We ran MACE-MPA-0 (machine-learned potential) on MgAl2S4 (Fd-3m) (-0.5% biaxial strain in the (001) plane) and found that its mean atomic volume is 19.1 Å³ per atom. As measured, unstrained MgAl2S4 (Pnma) has a volume of 19.10 Å³/atom (diffraction).
We ran GGA-PBE on PtNi4Zn5 (C2/m, monoclinic) (-3% uniaxial strain along [100]) and found that its uniaxial stress (tension positive) is -3.097 GPa.
When Hf2ZrMoN4 (P3m1, trigonal) (at 5 GPa) is calculated with GGA-PBEsol, the N(E) within ~0.2 eV of E_F is 0.393 states/eV per atom.
We ran GFN1-xTB (tight binding) on Ag (Fm-3m) and found that its mean atomic volume is 18.9 Å³ per atom. Experimentally, it has a volume of 17.05 Å³/atom (293 K, diffraction).
We ran LAK on InGa2P2Bi (P3m1, trigonal) and found that its N(E) within ~0.2 eV of E_F is 0.045 states/eV per atom.
When GaGe2SbTe5 (P3m1, trigonal) is calculated with GGA-PBEsol, the N(E) within ~0.2 eV of E_F is 0.301 states/eV per atom.
When CoNiGeSi (Pm, monoclinic) is calculated with GGA-PBE, the formation enthalpy is -0.38 eV atom⁻¹.
When Pb2CaMoO6 (Fm-3m, cubic) is calculated with PET-OMAD-S (machine-learned potential) (remark: without LO-TO splitting), the ω_max(Γ) is 824 cm^-1.
When LiFeS2O8 (C2/m, monoclinic) (at 2 GPa) is calculated with GGA-PBEsol (remark: doubtful), the relative volume change is -6.484 %.
When ordered VS1.5Se0.5 (P3m1, trigonal) is calculated with vdW-DF-C09, the N(E) within ~0.2 eV of E_F is 0.541 states/eV per atom, the electron spin polarization in an energy window around E_F is -25.62 % and the largest single-site spin moment (m_max) is 0.784 Bohr magnetons.
When ordered Hg0.5Mg0.5Se (P3m1, trigonal) is calculated with PBE+D3(BJ) (remark: doubtful: it includes the strain energy of another functional's geometry), the formation enthalpy is -0.70 eV atom⁻¹.
When a two-dimensional (2D) nanosheet of VOBrI (on the lattice of NbOBrI) is calculated with GGA-PBE, the average nearest-neighbor distance ⟨d_NN⟩ is 2.132 angstrom, the distance between the outermost atomic planes is 3.917 angstrom and the average first-shell bond length around the V site is 1.634 angstrom.
When KLaSTe (R3m, rhombohedral) is calculated with GW (G0W0@PBEsol), the calculated band gap is 2.61 eV.
We ran LDA on C (Fd-3m, cubic) and found that its mean atomic volume is 5.5 Å³ per atom. In the lab, it shows a volume of 5.67 Å³/atom (293 K, diffraction).
We ran Tersoff (force field) on hexagonal-diamond Ge (P63/mmc, hexagonal) and found that its mean atomic volume is 22.6 Å³ per atom. Experiment gives Ge (Fd-3m) a volume of 22.63 Å³/atom (298 K, diffraction).
When CSi3 (Pm, monoclinic) is calculated with PET-OMAD-S (machine-learned potential), the mean atomic volume is 14.8 Å³ per atom.
When Zr6CN3 (R3, rhombohedral) is calculated with r²SCAN, the mean atomic volume is 14.7 Å³ per atom.
We ran GGA-PBE on KLaO2 (R-3m, rhombohedral) (+1.2% biaxial strain in the (10-10) plane) and found that its calculated band gap is 3.81 eV.
When ZnTe (F-43m) is calculated with GGA-PBEsol (remark: doubtful), the ε_s is 11.4. When it is measured, the static permittivity is 10.1 (300 K).
When Ag3Cu3Sn2 (Pmm2, orthorhombic) is calculated with SevenNet-l3i5 (machine-learned potential), the bulk modulus B is 90 GPa.
When CsCl-type HfOs is calculated with GGA-PBE, the mean atomic volume is 17.3 Å³ per atom. Experiment gives it a volume of 16.99 Å³/atom (diffraction).
When HfZrTi2O8 (Pmm2, orthorhombic) is calculated with MACE-MPA-0 (machine-learned potential), the mean atomic volume is 13.2 Å³ per atom.
When In2AlAs3 (Pm, monoclinic) (-2.4% uniaxial strain along [100]) is calculated with GGA-PBEsol (remark: doubtful: the gap is so narrow that the bands may be inverted), the electron band mass is 0.03 m_0.
When BaCa3O4 (C2/m) is calculated with PBE+D3(BJ), the calculated E_g (direct) is 3.093 eV.